Calculated properties

| formula | space group | system | observed | method | remark | result |
|---|---|---|---|---|---|---|
| Al<sub>8</sub>Cu<sub>2</sub>CoTi | P422 | - | - | GGA-PBEsol | - | D(E) averaged from about 0.4 eV below to about 0.4 eV above E<sub>F</sub> 0.467 states/eV per atom |
| cubic ZrBaO<sub>3</sub> | Pm-3m | +2% uniaxial strain parallel to [111] | - | RPBE | - | E<sub>strain</sub> 3.771 meV atom⁻¹; uniaxial stress (+ tensile, − compressive) 4.017 GPa |
| Al<sub>5</sub>Ga<sub>2</sub>P<sub>2</sub>As<sub>5</sub> | R3m | -1.5% uniaxial strain parallel to [1-100] | - | GGA-PBE | - | electron effective mass 0.39 m0 |
| alpha-Ti | - | - | - | GGA-PBEsol | - | average Fermi velocity 2.752 10⁵ m/s |
| PbSiN<sub>2</sub> | P3m1 | - | - | r2SCAN+rVV10 | doubtful | electron effective mass 0.59 m0 |
| PtVTe<sub>4</sub> | P2/m | (001)-plane biaxial strain: -1% | - | PBE+D3(BJ) | - | a-axis length 5.590 Å; lattice constant b 3.796 Å; lattice parameter c 6.925 Å; density 8.550 g cm⁻³; average nearest-neighbor distance 2.690 Å; shortest center-to-vertex distance in the Te coordination polyhedron 2.676 Å |
| Ni<sub>9</sub>PtFe<sub>2</sub> | Cmmm | -0.8% uniaxial strain parallel to [100] | - | GGA-PBEsol | - | average volume per atom 11 Å3/atom |
| CoIrRuW | Pmmm | +1.5% uniaxial strain parallel to [100] | - | GGA-PBEsol | - | D(E) averaged from about 0.2 eV below to about 0.2 eV above E<sub>F</sub> 0.536 states/eV per atom; average Fermi velocity 4.654 10⁵ m/s; E<sub>strain</sub> 3.294 meV atom⁻¹; uniaxial stress (+ tensile, − compressive) 5.342 GPa |
| Al<sub>2</sub>AgNi | R3m | - | - | GGA-PBE | - | average volume per atom 15 Å3/atom |
| wurtzite GaAs | P63mc | -1.5% biaxial strain in the (0001) plane | - | GFN1-xTB (tight binding) | - | frequency of the lowest Γ-point optical mode (negative values denote imaginary frequencies) 45.73 cm⁻¹ |
| cubic BaF<sub>2</sub> | - | - | band gap 10.6 eV | GW (G₀W₀@PBE) | - | calculated band-gap energy 9.6 eV |
| GeSc<sub>2</sub>Se<sub>2</sub>Te<sub>2</sub> | I-4m2 | - | - | GGA-PBEsol | doubtful: the gap is so narrow that the bands may be inverted | electron effective mass 0.43 m0 |
| TaVC<sub>2</sub> | P-6m2 | - | - | GGA-PBE | - | average volume per atom 10 Å3/atom |
| Cu<sub>2</sub>Pt | C2/m | - | - | LDA | doubtful: it includes the strain energy of another functional's geometry | E<sub>f</sub> 0.0 eV atom⁻¹ |
| HfZr2V2N5 | R-3m | - | - | WC | - | D(E) averaged from about 0.2 eV below to about 0.2 eV above E<sub>F</sub> 0.505 states/eV per atom |
| orthorhombic SiS2 | Ibam | - | a = 5.564 Å (structure determination, on the paper's own axes), density 2.02 g/cm³ (298 K) | PBE+D3(BJ) | - | a-axis length 5.393 Å; lattice constant b 9.555 Å; lattice parameter c 5.520 Å; density 2.153 g cm⁻³; average nearest-neighbor distance 2.139 Å |
| ZnTe | F-43m | - | volume 28.08 Å³/atom (diffraction) | Stillinger-Weber (force field) | - | average volume per atom 28 Å3/atom |
| WS<sub>2</sub> | - | atomically thin sheet, uniaxial strain ε<sub>yy</sub> = +1.6%, y in-plane and ⊥ shortest lattice vector | - | GGA-PBE | without LO-TO splitting | highest optical phonon frequency at Γ 423 cm⁻¹ |
| Sb4Se3Te3 | - | sheet, +4.5% biaxial strain in its plane | - | CHGNet 0.3.0 (machine-learned potential) | - | E<sub>strain</sub> 6.229 meV atom⁻¹; average in-plane stress (tensile positive) 0.557 N/m |
| Pt<sub>2</sub>Co<sub>3</sub>Fe<sub>5</sub> | P4/mmm | -3% biaxial strain parallel to (001), zero out-of-plane strain | - | PW91 | - | net magnetic moment μ 1.9 μ_B/atom |
| AlCdHg<sub>4</sub>Sr<sub>2</sub> | R-3m | - | - | PET-OMAD-S (machine-learned potential) | - | average volume per atom 24 Å3/atom |
| Ti<sub>2</sub>ScKO<sub>6</sub> | P4/mmm | - | - | LDA | - | E<sub>f</sub> -3.2 eV atom⁻¹ |
| Y<sub>2</sub>AgGe<sub>2</sub> | P4/mbm | (100)-plane biaxial strain: +1% | - | GGA-PBEsol | - | average volume per atom 22 Å3/atom |
| Pt<sub>3</sub>W<sub>4</sub> | I4mm | - | - | GGA-PBE | - | D(E) averaged from about 0.2 eV below to about 0.2 eV above E<sub>F</sub> 0.620 states/eV per atom |
| ZnCdSn<sub>2</sub>O<sub>4</sub> | P4/mmm | - | - | GGA-PBE | - | density 6.855 g cm⁻³; average nearest-neighbor distance 2.417 Å; a-axis length 4.901 Å; lattice parameter c 4.833 Å; mean distance between the tin site and the 6 closest atoms 2.439 Å |
| Sn<sub>2</sub>Mn | I4/mcm | +0.5% uniaxial strain parallel to [100] | - | GGA-PBE | - | net magnetic moment μ 0.7 μ_B/atom |
| Pb<sub>6</sub>SSe<sub>2</sub>Te<sub>3</sub> | C2/m | (001)-plane biaxial strain: +1.2% | - | GFN1-xTB (tight binding) | - | E<sub>strain</sub> 2.024 meV atom⁻¹; mean in-plane stress σ<sub>∥</sub> (positive = tensile) 0.993 GPa |
| Be<sub>3</sub>Na<sub>2</sub>S<sub>4</sub> | P-6m2 | - | - | GGA-PBEsol | - | a-axis length 6.957 Å; lattice parameter c 4.272 Å; density 1.866 g cm⁻³; average nearest-neighbor distance 2.209 Å; shortest center-to-vertex distance in the S coordination polyhedron 2.002 Å; longest S–neighbour distance in the first coordination sphere 2.031 Å |
| body-centered cubic Mo | - | - | - | WC | - | D(E) averaged from about 0.2 eV below to about 0.2 eV above E<sub>F</sub> 0.626 states/eV per atom; average Fermi velocity 7.926 10⁵ m/s |
| Cd<sub>6</sub>SSe<sub>4</sub>Te | P3m1 | - | - | GGA-PBEsol | - | calculated band-gap energy 0.0 eV |
| ZrCo2 | Fd-3m | - | - | GGA-PBEsol | - | frequency of the lowest Γ-point optical mode (negative values denote imaginary frequencies) 105.7 cm⁻¹ |
| Al<sub>4</sub>PSb<sub>2</sub>As | Pmm2 | - | - | GGA-PBEsol | - | a-axis length 4.148 Å; lattice constant b 8.303 Å; lattice parameter c 5.870 Å; density 3.757 g cm⁻³; average nearest-neighbor distance 2.488 Å; shortest center-to-vertex distance in the Al coordination polyhedron 2.415 Å |